Simulation summary

- Hf2Zr4C4O3 (space group P21/m): PBEsol theoretical VBM–CBM gap 0.00 eV
- Sr3GeI2 (space group C2/m): r2SCAN theoretical VBM–CBM gap 0.77 eV
- Sb2AsI9Br6Cl18 (space group P-1): DD-r²SCANH with spin-orbit coupling theoretical VBM–CBM gap 1.76 eV
- CuV2O6 (space group C2/c): HSE06 theoretical VBM–CBM gap 3.57 eV
- BaBiSe2F (space group P4/nmm): optB86b-vdW theoretical VBM–CBM gap 0.58 eV
- SiO2 (space group P6/mmm): HSE06 theoretical VBM–CBM gap 7.13 eV [experiment: SiO2 (amorphous, fused silica): band gap 8.9 eV]
- Mg9Hg8Br18 (space group P-3m1): an optimally tuned hybrid with spin-orbit coupling theoretical VBM–CBM gap 3.72 eV
- 3R-MoSe2: DD-r²SCANH with spin-orbit coupling theoretical VBM–CBM gap 1.34 eV [experiment: MoSe2 (3-layer polytype, R3m): optical gap 1.4 eV (nanostructure, 2 layers, 4 K, photoluminescence)]